Co3PtSi4 in R3, +1.12% shear strain between [11-20] and [0001] | PBEsol | density of states within about 0.2 eV of the Fermi level 0.432 states/eV per atom | energy relative to the unstrained cell 0.354 meV/atom | shear stress 0.919 GPa
Pd₂YSi₂ in I4/mmm, no. 139 | BLYP (remark: doubtful: it includes the strain energy of another functional's geometry) | formation energy -0.74 eV/atom
ordered Ge₀.₂Si₀.₈C in I4̄, no. 82, in the SnSi₄C₅ lattice | AM05 | calculated band gap 1.42 eV
GeSi₁₄C in P3m1, no. 156, +1.6% strain applied along the [112̄0] axis | PET-OMat-S (machine-learned potential) | energy relative to the unstrained cell 1.997 meV/atom | uniaxial stress, positive in tension 2.120 GPa
titanium dioxide in P3₁21, no. 152, biaxially strained by +2% in the (0001) plane | PET-OMAD-S+D3(BJ) (machine-learned potential) | volume 17.7 Å³/atom; vs experimental value: unstrained TiO2 (P42/mnm): volume = 10.41 Å³/atom (diffraction)
ordered In₀.₅Al₀.₅P₀.₅Sb₀.₅ in P3m1, no. 156, biaxially strained by -1.6% in the (101̄0) plane | r²SCAN | calculated band gap 0.00 eV
cubic perovskite SrNbO3 in Pm-3m | r²SCAN | density of states within about 0.2 eV of the Fermi level 0.247 states/eV per atom
ordered PbSnS₁.₅Se₀.₅ in Cm, no. 8 | SevenNet-l3i5 (machine-learned potential) | formation energy -0.48 eV/atom
L12 Pd3Sn in Pm-3m, -0.5% uniaxial strain along [111] | MACE-MPA-0+D3(BJ) (machine-learned potential) | volume 16.0 Å³/atom; vs experimental value: unstrained Pd3Sn (Pm-3m): volume = 15.71 Å³/atom (diffraction)
aluminum arsenide, in the AlP lattice | HSE06@PBE | calculated band gap 1.89 eV; vs experimental value: unstrained AlAs (F-43m): band gap = 2.17 eV (300 K, indirect)
Ni4NbZrSi4 in Cmmm | r²SCAN (remark: doubtful: it includes the strain energy of another functional's geometry) | formation energy -0.72 eV/atom
CrLiSi₂O₆ pyroxene in C2/c, no. 15, treated as non-magnetic | r2SCAN+rVV10 | volume 9.7 Å³/atom; vs experimental value: CrLiSi2O6 (C2/c): volume = 10.15 Å³/atom (335 K, diffraction)
AlIn₆As₇ in I4̄m2, no. 119, -4.5% strain applied along the [110] axis | PBEsol | lattice constant a 4.207 Å | lattice constant c 42.80 Å | density 5.447 g/cm³ | mean distance to the nearest neighbour 2.591 Å | shortest distance from As to its first shell of neighbours 2.488 Å | longest distance from As to its first shell of neighbours 2.628 Å
Co₂Fe₂TiY in Imm2, no. 44 | MACE-MPA-0 (machine-learned potential) | bulk modulus 124 GPa
ordered K₀.₅Na₀.₅NbO₃ in R3m, no. 160, shear strain of +3.6% between the [0001] and [11̄00] directions | PBE | energy relative to the unstrained cell 0.970 meV/atom | shear stress 0.807 GPa
InGaN2 in Pmn21 | PBEsol0 | calculated band gap 2.03 eV; vs experimental value: In0.5Ga0.5N (alloy, wurtzite, P63mc): band gap = 1.75 eV (film, 295 K, optical absorption)